DFT results

1. In2PAs [P-4m2], neutral P vacancy, 32-atom cell: DFT-PBE calculated max. energy gap near EF 0.500 eV, calculated HOMO-LUMO gap 0.000 eV
2. ordered NiSi0.5Ge0.5 [Pmc2_1, orthorhombic]: DFT (LDA) (remark: doubtful: it includes the strain energy of another functional's geometry) mixing enthalpy with respect to Pnma NiGe and Pnma NiSi 16.81 meV atom⁻¹
3. VNbO5 [Cm, monoclinic], (0 1 0) surface, 9.2 Å thin film: PET-OMat-S (machine-learned potential) γ_surf 0.6 J/m²
4. BeGeS3 [R3m, rhombohedral], Bi on the Ge site (Bi(Ge)), 1/7 substitution: PBE+D3(BJ) (remark: doubtful: the moment doesn't fit the electron count, so bands are partly filled on this k-mesh) net spin magnetisation per cell 0.553 Bohr magnetons, largest local magnetic moment (spin contribution) 0.043 Bohr magnetons
5. ordered In0.125Ga0.375Al0.5P0.75As0.25 [Pm, monoclinic]: PBE+D3 electron band mass 0.30 mₑ
6. Ta3MnNa2O8 [R3m, rhombohedral]: DFT-PBE (remark: doubtful: it includes the strain energy of another functional's geometry) formation energy from the elements -2.3 eV/atom
7. thorium oxide selenide (ThOSe) [P4/nmm, tetragonal], (1 0 0) surface, 6.0 Å thin film: DFT-r2SCAN γ_surf 1.2 J/m²
8. NbTa5N6 [P-6, hexagonal]: DFT-PBEsol unit cell dimension a 5.182 angstrom, c-axis length 5.790 angstrom
9. NbVO4 [Imm2, orthorhombic]: DFT-PBE total magnetic moment per atom 0.3 μB/atom
10. ordered InSb0.5P0.5 [P-4m2, tetragonal]: PBE+D3 volume per atom 31 Å³ per atom
11. SnS2 [Pbcn]: DFT-PBE crystal density 4.367 g/cc, average nearest-neighbour interatomic distance 2.555 angstrom, unit cell dimension a 5.930 angstrom, lattice parameter b 7.288 angstrom, c-axis length 6.434 angstrom, average distance from S to its 3 nearest neighbors 2.604 angstrom [experimental value: SnS2 (hexagonal, P-3m1): density 4.5 g/cm³]
12. TaHf2C3 [Immm, orthorhombic], (0 1 0) surface, 9.1 Å thin film: DFT-PBEsol WF 3.7 eV
13. diamond-cubic Ge [Fd-3m], (001) surface, 8.6 Å film, hydrogen-capped: HSEsol IP 5.2 eV
14. barium titanium trisulfide (BaTiS3) [Pm, monoclinic], neutral missing S atom (v(S)) (5-fold site), 30 atoms per supercell, pure elements as reference: DFT-PBE formation enthalpy 0.8 eV
15. Ga4Na [I4/mmm, tetragonal], neutral missing Ga atom (v(Ga)) (4-fold site), 25-site supercell: DFT (LDA) DOS within ~0.4 eV of EF 0.291 states/eV per atom
16. Ga2InPAs2 [Cm, monoclinic], Ge on the P site (Ge(P)), 1/5 substitution: PET-MAD-S 1.6 (machine-learned potential) substitutional energy 1.5 eV
17. TaWTiN3 [P3]: DFT-PBEsol unit cell dimension a 5.101 angstrom, c-axis length 2.823 angstrom
18. ordered Sn0.2Ge0.8 [Cm, monoclinic]: DFT-PBEsol DOS within ~0.4 eV of EF 0.063 states/eV per atom
19. AgYO2 [P6_3/mmc, hexagonal], Hg on the Ag site (Hg(Ag)), at a (0001) biaxial strain of +1.2% (ordered structure's axes), site fraction 1/8: DFT-PBE substitutional energy 1.1 eV
20. HfGeSi4N8 [P1, triclinic]: B3LYP calculated band gap Eg 4.3 eV
21. ordered In0.5Ga0.25Al0.25N [Cm, monoclinic], (0 1 0) surface, 5.0 Å thin film: HSE06@PBE calculated band gap Eg 1.6 eV
22. bismuth tetratitanate (Bi2Ti4O11) [C2/m, monoclinic], Pb on the Bi site (Pb(Bi)), 1/4 substitution: DFT-r2SCAN largest local magnetic moment (spin contribution) 0.142 Bohr magnetons
23. SnSi5C6 [Cm, monoclinic]: GFN1-xTB (tight binding) volume per atom 12 Å³ per atom
24. theta-TaN [P-6m2], neutral N vacancy, under -1% of biaxial strain in the (0001) plane, 36-atom cell, Ta-rich: DFT-PBEsol formation enthalpy 2.5 eV
25. CoFe5Mn2 [C2/m, monoclinic]: MEAM (force field) G_Hill 75.20 GPa, Hill Young's modulus EH 197.6 GPa, Γ-point frequency of the computational cell's topmost phonon branch 290.2 cm^-1, mixing enthalpy with respect to R-3m MnFe3 and R-3m MnCo3 -29.41 meV atom⁻¹, isotropic Poisson ratio (VRH) 0.314, polycrystalline longitudinal elastic wave velocity vl 5.917 km/s
26. InGaSe2, Pb substituting for Ga in a sheet, 1 in 9: DFT-PBEsol (remark: doubtful) WF 4.7 eV
27. 24H-cadmium diiodide, two-dimensional (2D) nanosheet, layer count 1: r²SCAN+D3(BJ) electron band mass 0.47 mₑ
28. ordered Hf0.5Ti0.5O2 [P2/c, monoclinic]: DFT-r2SCAN formation energy from the elements -3.5 eV/atom [experimental value: HfTiO4 (orthorhombic alpha-PbO2 type, disordered, Pbcn): formation enthalpy -2034 kJ/mol (powder, 298 K, oxide-melt solution calorimetry with tabulated oxide enthalpies)]
29. copper indium disulfide (CuInS2) [P6_3/mmc, hexagonal], Zn on the In site (Zn(In)), 1/8 substitution: DFT-PBE (remark: doubtful: it includes the strain energy of another functional's geometry) substitutional energy 0.9 eV
30. Ru2Ti [I4_1/amd, tetragonal], (0 0 1) surface, 17.6 Å thin film: PET-MAD-S 1.6 (machine-learned potential) γ_surf 2.5 J/m²
31. Na2PtH4 [I4/mmm]: DFT (LDA) volume per atom 12 Å³ per atom [experimental value: volume 13.49 Å³/atom (diffraction)]
32. ordered ScAl0.25Ga0.75O3 [R3, rhombohedral]: r²SCAN0 calculated band gap Eg 7.1 eV